DFT results

When Cd₂PI (R3m, #160) (-1% biaxial strain in the (0001) plane) is calculated with PET-OMat-S+D3(BJ) (machine-learned potential) (remark: without LO-TO splitting), the highest optical phonon frequency at Γ is 300 cm⁻¹.
When Al₃SbAs₂ (I4̄m2, #119) is calculated with DFT (PBEsol) (remark: without LO-TO splitting), the highest optical phonon frequency at Γ is 366 cm⁻¹.
We ran DFT (PBE) on a nanosheet of NbSSe (remark: without LO-TO splitting) and found that its highest optical phonon frequency at Γ is 359 cm⁻¹.
We ran RPBE on a nanosheet of MoSe₂ (+1% biaxial strain in its plane) (remark: without LO-TO splitting) and found that its highest optical phonon frequency at Γ is 327 cm⁻¹.
When LuSbBi (C2, #5) is calculated with SevenNet-0 (machine-learned potential) (remark: without LO-TO splitting), the highest optical phonon frequency at Γ is 105 cm⁻¹.
We ran MACE-MPA-0 (machine-learned potential) on Pb2SrIrO6 (Fm-3m) (remark: without LO-TO splitting) and found that its highest optical phonon frequency at Γ is 754 cm⁻¹.
We ran DFT (PBEsol) on AuCu3-type ThSn₃ (-2% biaxial strain in the (001) plane) (remark: without LO-TO splitting) and found that its highest optical phonon frequency at Γ is 148 cm⁻¹.
When α′-CoFe is calculated with EAM (force field) (remark: without LO-TO splitting), the highest optical phonon frequency at Γ is 288 cm⁻¹.
When LiBO₂ (P2₁/c, #14) (at 4 GPa) is calculated with DFT (PBEsol) (remark: without LO-TO splitting), the highest optical phonon frequency at Γ is 1471 cm⁻¹.
As measured, unstrained GaSb (zinc blende, F-43m) has a highest zone-centre phonon of 225.6 cm⁻¹ (Raman scattering). When zinc-blende GaSb (F4̄3m, #216) (+1% biaxial strain in the (001) plane) is calculated with DFT (PBE) (remark: without LO-TO splitting), the highest optical phonon frequency at Γ is 208 cm⁻¹.
When NiPdSi (F-43m) is calculated with DFT (PBEsol) (remark: without LO-TO splitting), the highest optical phonon frequency at Γ is 369 cm⁻¹.
When SrPbZr2O6 (I-42m) (-3% biaxial strain in the (001) plane) is calculated with DFT (PBEsol) (remark: without LO-TO splitting), the highest optical phonon frequency at Γ is 817 cm⁻¹.